PBEsol+SOC run on ordered Ga0.5Al0.5N (R-3m, #166) finished: calculated band-gap energy = 2.33 eV
DFT (LDA) run on MgTa2O6 (P42/mnm, #136), -3% biaxial strain parallel to (001) finished: calculated band-gap energy = 3.00 eV [experiment: MgTa2O6 (P42/mnm): optical gap = 4.28 eV (at an unstated temperature, from the absorption edge in transmission, on a single crystal)]
DD-r2SCANH run on Cs3Bi2Br9 perovskite, ε_biax = +3% in the (0001) plane, all other strains zero finished: calculated band-gap energy = 4.51 eV [experiment: Cs3Bi2Br9 (P-3m1): band gap = 2.54 eV (undoped)]
DFT (r2SCAN) run on HgZn2S3 (P63mc, #186) finished: calculated band-gap energy = 1.15 eV